DFT results

| crystal | symmetry | system | method | remark | result | expt. |
|---|---|---|---|---|---|---|
| CuAu-ordered InCuS₂ | P4̄m2 | - | MS1 | doubtful: the gap is so narrow that the bands may be inverted | effective mass of electrons 0.06 mₑ | InCuS2 (I-42d): electron mass = 0.16 m_e |
| NaZnAs | P-6m2 | - | GGA-PBEsol | - | formation energy -0.3 eV atom⁻¹ | - |
| tetragonal AgCuIn₂S₄ | I4̄2m | - | GGA-PBEsol | - | Voigt–Reuss–Hill shear modulus 21.23 GPa; VRH Young's modulus 57.85 GPa; elastic stiffness constant C11 87.65 GPa; elastic stiffness constant C12 64.32 GPa; elastic stiffness constant C13 60.91 GPa; elastic stiffness constant C33 84.55 GPa | - |
| GeSi2 | P-3m1 | +3% biaxial strain in the (0001) plane | PET-OMat-S (machine-learned potential) | - | ΔE vs. the undeformed cell 21.30 meV/atom; avg. in-plane stress (+ = tension) 5.071 GPa | - |
| cubic Mn₃ZnO₄ | P4̄3m | - | HSE06 | not the ground state | total magnetic moment per atom 1.9 μ_B/atom | - |
| TlSe-type In₀.₅Ga₀.₅Te | I4/mcm | at 4 GPa | r²SCAN | - | lowest q = 0 optical phonon frequency ν_opt (minus sign if imaginary) -51.36 1/cm | - |
| tetragonal Cr₂Mn₃Al | P4/mmm | at 10 GPa | r²SCAN | - | D(E) averaged from about 0.2 eV below to about 0.2 eV above E_F 0.488 states/eV per atom | - |
| tetragonal SrCu₂Te₂ | I4/mmm | -1.2% uniaxial strain along [100] | HSE12s+SOC | - | theoretical direct gap E_g,dir 1.189 eV; ΔE vs. the undeformed cell 1.002 meV/atom; uniaxial normal stress (compression negative) -1.072 GPa | - |